Crystal; Space group; System; experiment; Method; Remark; Result
InGaSe3; Cm, #8; -; -; PET-MAD-S 1.6 (machine-learned potential); doubtful: it relaxed to a cell whose proportions differ from the given one's by over 8%; bulk elastic modulus 33 GPa
Ga2AlP3; P3m1; -1% biaxial strain in the (0001) plane; -; GFN1-xTB (tight binding); -; minimum optical phonon frequency ω_min at the Γ point (imaginary modes negative) 66.44 cm⁻¹
PtPdSi2; Cc, #9; biaxially strained by +3% in the (010) plane; -; DFT (PBE); -; "electronic DOS in a window of about ±0.4 eV centered on the Fermi energy 0.258 states/eV per atom; strain energy 18.64 meV atom⁻¹; average of the two in-plane principal stresses (tension taken as positive) 6.306 GPa"
AuPd3; Pm-3m; on the lattice of AuCu3; -; DFT (PBEsol); -; minimum optical phonon frequency ω_min at the Γ point (imaginary modes negative) 183.2 cm⁻¹
InBSb2; R3m, #160; -; -; r2SCAN meta-GGA; -; volume per atom 26.3 A^3/atom
RuW2NbO8; Cmmm; -; -; r2SCAN meta-GGA; -; volume per atom 11.2 A^3/atom
CdZnO2; P-4m2; -; -; MACE-MPA-0 (machine-learned potential); -; "polycrystalline shear modulus in the Voigt-Reuss-Hill approximation 26.69 GPa; Hill-averaged Young's modulus 74.02 GPa; C11 163.1 GPa; C12 63.41 GPa; C13 99.62 GPa; C33 128.0 GPa"
MgCdTe2; I-42d; +2% uniaxial strain along [001]; -; DFT (PBEsol); without LO-TO splitting; highest phonon wavenumber at q = 0 (without LO–TO splitting) 257 cm⁻¹
Sc3GaN4; Pm-3m, #221; -; -; HSE06 hybrid DFT; -; computed E_g (direct) 0.473 eV
GaSe; P-6m2, #187; -; smallest direct gap 2.02 eV (2H epsilon layered hexagonal, 300 K, optical absorption); GW (G₀W₀@PBE); -; computed E_g (direct) 1.711 eV
Ag3As; Pm-3m, #221; -; -; DFT (PBEsol); -; "v_t (polycrystal) 1.738 km s⁻¹; Debye temperature derived from elastic moduli 227.1 K"
Ti5VC6; C2/m, #12; -; -; DFT (PBE); -; E_form -0.88 eV per atom